Computed values

tetragonal PbBa<sub>4</sub>P [P4/mmm] by HSE06 → elastic constant C33 54.76 GPa, elastic constant C44 7.21 GPa, highest zone-centre vibration of the computed cell 171.4 cm⁻¹, Poisson's ratio (Hill average) 0.295, longitudinal speed of sound in a polycrystal 2.836 km/s, transverse speed of sound in a polycrystal 1.529 km/s
tetragonal Pd<sub>2</sub>Mo [I4/mmm] by HSE06 → elastic constant C33 326.3 GPa, elastic constant C44 112.6 GPa, Poisson's ratio (Hill average) 0.307, longitudinal speed of sound in a polycrystal 5.481 km/s, transverse speed of sound in a polycrystal 2.891 km/s, elastic Debye temperature 392.1 K
tetragonal BiIn<sub>2</sub>CoLa [P4/mmm] by vdW-DF → elastic constant C33 75.24 GPa, elastic constant C44 15.73 GPa, Poisson's ratio (Hill average) 0.346, longitudinal speed of sound in a polycrystal 3.122 km/s, transverse speed of sound in a polycrystal 1.516 km/s, elastic Debye temperature 166.8 K
tetragonal CoFeSrP<sub>2</sub> [I-4m2] by PBEsol → elastic constant C33 112.8 GPa, elastic constant C44 54.19 GPa, highest zone-centre vibration of the computed cell 418.1 cm⁻¹, Poisson's ratio (Hill average) 0.236, longitudinal speed of sound in a polycrystal 5.856 km/s, transverse speed of sound in a polycrystal 3.441 km/s
B4 magnesium sulfide by HISS → elastic constant C33 89.28 GPa, elastic constant C44 20.86 GPa, Poisson's ratio (Hill average) 0.343, longitudinal speed of sound in a polycrystal 6.598 km/s, transverse speed of sound in a polycrystal 3.223 km/s, elastic Debye temperature 381.7 K
AlB2-type magnesium diboride by PBEsol → elastic constant C33 261.0 GPa, elastic constant C44 78.47 GPa, Poisson's ratio (Hill average) 0.179, longitudinal speed of sound in a polycrystal 10.91 km/s, transverse speed of sound in a polycrystal 6.822 km/s, elastic Debye temperature 1057 K [experiment: Poisson's ratio 0.183 (ceramic, resonant ultrasound spectroscopy), Debye temperature 1050 K (fitted between 20 and 50 K, from the heat capacity's T³ term, on a powder)]
1T-tantalum diselenide by rev-vdW-DF2 → elastic constant C33 48.89 GPa, elastic constant C44 17.13 GPa, Poisson's ratio (Hill average) 0.210
hexagonal tantalum diboride by HSE06 → elastic constant C33 492.3 GPa, elastic constant C44 222.5 GPa, Poisson's ratio (Hill average) 0.227, longitudinal speed of sound in a polycrystal 7.042 km/s, transverse speed of sound in a polycrystal 4.184 km/s, elastic Debye temperature 661.5 K [experiment: Debye temperature 545 K]
tetragonal MnCrTi [I4mm] by HSE06 → elastic constant C33 396.7 GPa, elastic constant C44 118.8 GPa, highest zone-centre vibration of the computed cell 400.9 cm⁻¹, Poisson's ratio (Hill average) 0.267, longitudinal speed of sound in a polycrystal 7.510 km/s, transverse speed of sound in a polycrystal 4.235 km/s
rhombohedral WZrSe<sub>4</sub> [R3m], 2/2 superlattice by rVV10 → elastic constant C33 49.45 GPa, elastic constant C44 9.59 GPa, Poisson's ratio (Hill average) 0.290
NbSeSH [R3m], 1 + 1 superlattice by HSE06+D3(BJ) → elastic constant C33 76.92 GPa, elastic constant C44 27.45 GPa, highest zone-centre vibration of the computed cell 1441 cm⁻¹, Poisson's ratio (Hill average) 0.209
gamma titanium aluminide by PBEsol → elastic constant C33 176.1 GPa, elastic constant C44 120.5 GPa, Poisson's ratio (Hill average) 0.250, longitudinal speed of sound in a polycrystal 7.417 km/s, transverse speed of sound in a polycrystal 4.281 km/s, elastic Debye temperature 564.1 K [experiment: TiAl (γ, P4/mmm): Poisson's ratio 0.238]
hexagonal InB<sub>2</sub> [P6/mmm] by r2SCAN → elastic constant C33 90.46 GPa, elastic constant C44 11.50 GPa, Poisson's ratio (Hill average) 0.331, longitudinal speed of sound in a polycrystal 5.205 km/s, transverse speed of sound in a polycrystal 2.619 km/s, elastic Debye temperature 383.9 K
K₆OSSe [P3̄m1, No. 164], 2 + 2 superlattice by PBEsol → elastic constant C33 37.08 GPa, elastic constant C44 13.22 GPa, median energy of the optical transitions 5.550 eV, Poisson's ratio (Hill average) 0.250, longitudinal speed of sound in a polycrystal 3.949 km/s, transverse speed of sound in a polycrystal 2.279 km/s
tetragonal PbSnCa<sub>2</sub>AsP [P4mm], 1/1 superlattice by r2SCAN → elastic constant C33 88.13 GPa, elastic constant C44 22.10 GPa, Poisson's ratio (Hill average) 0.258, longitudinal speed of sound in a polycrystal 3.955 km/s, transverse speed of sound in a polycrystal 2.258 km/s, elastic Debye temperature 248.1 K
tetragonal Bi<sub>2</sub>Hf [P4/nmm] by HSE06 → elastic constant C33 155.4 GPa, elastic constant C44 27.19 GPa, Poisson's ratio (Hill average) 0.316, longitudinal speed of sound in a polycrystal 3.202 km/s, transverse speed of sound in a polycrystal 1.662 km/s, elastic Debye temperature 185.1 K
trigonal NbHfSeSTe<sub>2</sub> [P3m1], 2/2 superlattice by rVV10 → elastic constant C33 46.30 GPa, elastic constant C44 12.60 GPa, Poisson's ratio (Hill average) 0.241
CsAlAsH [P3m1] by LDA → elastic constant C33 48.75 GPa, elastic constant C44 26.68 GPa, highest zone-centre vibration of the computed cell 1769 cm⁻¹, Poisson's ratio (Hill average) 0.252, longitudinal speed of sound in a polycrystal 4.081 km/s, transverse speed of sound in a polycrystal 2.350 km/s